DFT results

Formula & Symmetry & System & observed & Method & Theoretical band gap [eV] \\
\hline
Ta$_2$O$_5$ & I4/mmm, No. 139 & - & Ta2O5 (phase not stated): band gap = 4.0 eV (n-type) & HSE06@PBE & 3.44 \\
Fe$_4$Co$_3$Ni & P4/mmm, No. 123 & P4/mmm order with 33% unlike pairs & - & RPBE & 0.00 \\
perovskite KZnF$_3$ & Pm$\bar{3}$m, No. 221 & - & - & RPBE & 3.73 \\
InAlP2 & P3m1 & P3m1 order with 17% unlike pairs & In0.5Al0.5P (zincblende random alloy, F-43m): smallest direct gap = 2.6 eV (film, low-temperature optical absorption) & PBEsol+SOC & 0.96 \\